Task: estimate the r2SCAN+U result for monoclinic barium copper niobate in C2/m, #12.
Answer: volume 13.8 Å³/atom

Task: estimate the r²SCAN result for orthorhombic SrPa₂N₄ in Cmcm, #63.
Answer: volume 16.2 Å³/atom

Task: estimate the r2SCAN+rVV10 result for orthorhombic Cs₅AsSe₄F₂ in Amm2, #38.
Answer: volume 38.0 Å³/atom

Task: estimate the r2SCAN+rVV10 result for triclinic C₅H₁₃N₃O₄S in P-1, #2.
Answer: volume 8.8 Å³/atom
Experiment gives it a volume of 9.61 Å³/atom (293 K, diffraction).

Q: What does r²SCAN give for tetragonal Ti₂VFe₃ in P4/mmm, #123?
A: The volume is 13.3 Å³/atom.

Task: estimate the r²SCAN result for tetragonal NiPd₂ in I4/mmm, #139.
Answer: volume 13.6 Å³/atom

Task: estimate the r²SCAN result for rhombohedral Sr₂Pt₂Zn₁₅ in R-3m, #166.
Answer: volume 16.5 Å³/atom

Task: estimate the r²SCAN result for FeCoSb4 in P2/m.
Answer: volume 20.3 Å³/atom

Task: estimate the r²SCAN result for tetragonal CaMg₄Sn₂ in P4₂/mnm, #136.
Answer: volume 25.3 Å³/atom

Q: What does r2SCAN+rVV10 give for triclinic C₁₄H₁₀N₂O₆V in P-1, #2?
A: The volume is 10.1 Å³/atom.

Q: What does r²SCAN give for rhombohedral Ta₄Nb₃Co₆ in R-3m, #166?
A: The volume is 14.3 Å³/atom.

Task: estimate the r²SCAN result for orthorhombic Ca₂PdSn in Amm2, #38.
Answer: volume 27.7 Å³/atom

Q: What does r2SCAN+rVV10 give for orthorhombic Cs₅SiP₃ in Pnma, #62?
A: The volume is 35.8 Å³/atom.
When it is measured, the volume is 36.51 Å³/atom (diffraction).

Q: What does r2SCAN+rVV10 give for monoclinic Ba₂AuP₂ in C2/m, #12?
A: The volume is 27.3 Å³/atom.

Task: estimate the r²SCAN result for hexagonal YMgAl in P6₃/mmc, #194.
Answer: volume 22.9 Å³/atom

Q: What does r2SCAN+rVV10 give for TlCa2ScBr8 in P2/m?
A: The volume is 32.6 Å³/atom.